Computed values

| crystal | space group | case | theory | remark | result | experiment |
|---|---|---|---|---|---|---|
| ZrTiV2Co4Si4 | Pm | - | PBE | - | density of states within about 0.4 eV of the Fermi energy 0.818 states/eV per atom; energy of mixing ΔE_mix (reference states: TiVCo2Si2 and ZrVCo2Si2, both in space group Pmn21) 2.899 meV/atom | - |
| GeSiN2O | Cc | (010) surface plane, 5.7 Å thin film | SevenNet-0 (machine-learned potential) | - | E_surf 1.78 J/m2 | - |
| SnZnSeTe | R3m | (11-20) surface, 8.1 Å film | PBEsol | - | average distance from each atom to its closest neighbor 2.553 Å; film thickness measured between the outermost atomic centers 7.217 Å; min. internuclear distance 2.389 Å | - |
| Sc3AlN4 | R-3m | germanium-on-aluminum substitution, substitution level 1/4 | PBEsol | - | lattice parameter a 3.096 Å; cell length c 30.33 Å; ⟨d⟩ from the doped site to its 6 NNs 2.099 Å; atomic volume change ΔΩ/Ω0 0.105 % | - |
| Mn | Fm-3m | (001) surface, 14.0 Å film | PBE | doubtful | density of states within about 0.2 eV of the Fermi energy 1.651 states/eV per atom | - |
| rock-salt lithium iodide | - | - | PET-MAD-S 1.6+D3(BJ) (machine-learned potential) | - | atomic volume 25.9 Å^3/atom | volume = 27.00 Å³/atom (diffraction) |
| FeNiB2 | Pmc21 | - | PBEsol | - | formation energy from the elements -0.41 eV atom⁻¹ | - |
| MoSi2-type Hf2Cu | - | nickel-on-copper substitution, -0.8% (001) epitaxial strain, dopant fraction 1/9 | PBEsol | - | density of states within about 0.4 eV of the Fermi energy 0.568 states/eV per atom | - |
| cubic perovskite barium stannate | - | - | PBEsol | - | speed of sound (longitudinal, polycrystalline) 6.234 km s⁻¹; polycrystalline shear wave velocity 3.678 km s⁻¹; Debye temperature derived from elastic moduli 502.6 K | longitudinal speed of sound = 6.37 km/s (at 95% of full density, at room temperature, by ultrasonic pulse-echo, on a polycrystal), transverse speed of sound = 3.814 km/s (cubic, ceramic, ultrasonic pulse-echo), Debye temperature = 522 K (cubic, ceramic, from elastic constants) |
| PtPdSi2 | Pmn21 | - | PBEsol | - | atomic volume 14.7 Å^3/atom | - |
| WTeS | C2/m | sheet, 2 layers | PBE+D3(BJ) | - | cleaving energy 0.56 J/m2 | - |
| SnSiGe2O8 | P-1 | - | r2SCAN | - | computed band-gap energy 2.63 eV | - |
| FeNi2Zn | Pmmm | (110) surface plane, 4.1 Å thin film | PBEsol | - | density of states within about 0.2 eV of the Fermi energy 0.520 states/eV per atom; spin polarisation near the Fermi level -24.55 %; largest on-site spin moment 2.918 Bohr magnetons | - |
| PdNi3Si4 | P21/m | (010) surface plane, 8.5 Å thin film | r2SCAN | - | work function 4.80 eV | - |
| AlBN2 | Cm | (010) surface plane, 5.3 Å thin film | HSE06@PBE | - | ionization potential (IP) 5.89 eV | - |
| LaScSb | I4/mmm | (100) surface, 4.5 Å film | MACE-MPA-0 (machine-learned potential) | - | E_surf 0.86 J/m2 | - |
| In2GaAl3N6 | P3m1 | - | PBE | - | computed largest eigenvalue gap in the neighborhood of the Fermi level 0.850 eV; computed energy separation between the highest filled and lowest empty states 0.850 eV | - |
| WTiSi2 | P-6m2 | - | PBEsol | - | density of states within about 0.4 eV of the Fermi energy 0.487 states/eV per atom | - |
| In3AlO6 | Cm | - | HSE06@PBE | - | computed band-gap energy 2.65 eV | - |
| 3R-WS2 | R3m | sheet, 1 layer | LDA | - | formation energy from the elements -1.03 eV atom⁻¹ | - |
| MgZnO2 | P3m1 | neutral vacancy on the magnesium sublattice (site 1 of 3), supercell size: 36 atoms, reference: pure elements | PET-OMat-S (machine-learned potential) | - | E_f 8.03 eV | - |
| InTe | P63/mmc | sheet, 2 layers | PBEsol+D3 | - | computed band-gap energy 0.95 eV | InTe (P63/mmc): band gap = 1.8 eV (film, 2 layers, scanning tunnelling spectroscopy) |
| Ni2GeSi | Pmn21 | (100) surface plane, 6.7 Å thin film | PBEsol | - | average distance from each atom to its closest neighbor 2.279 Å; film thickness measured between the outermost atomic centers 5.178 Å; min. internuclear distance 2.233 Å | - |
| Cd2In3GaO8 | R-3m | - | PBE | - | compression modulus 130 GPa | - |